rutile-type PdF2 in P42/mnm by r²SCAN => energy of formation -1.4 eV per atom [expt.: formation enthalpy -495 kJ/mol (at 298 K, by solution calorimetry)]
HgBeO2 in P21 by r2SCAN+rVV10 => energy of formation -1.7 eV per atom
rutile-type VF2 by r2SCAN+U+rVV10 => energy of formation -3.0 eV per atom
SrNiHf2O6 in P21 by r2SCAN+U => energy of formation -3.1 eV per atom
Sn2RuSe6 in C2/m by r2SCAN+rVV10 => energy of formation -0.4 eV per atom
Ge3S5 in C2/c by r2SCAN+rVV10 => energy of formation -0.3 eV per atom
Ag2TiNbS4 in P63/mmc by r2SCAN+rVV10 => energy of formation -1.0 eV per atom
CuSc2TaN4 in P63/mmc by r²SCAN => energy of formation -1.2 eV per atom
Mg3V2O8 in Cmce by r²SCAN => energy of formation -2.8 eV per atom
Mg6Ni3Fe2O12 in C2/m by r2SCAN+U => energy of formation -2.3 eV per atom
CaMgO2 in Cmc21 by r²SCAN => energy of formation -3.0 eV per atom
YAg3PdO4 in Cmce by HSE06 => energy of formation -1.1 eV per atom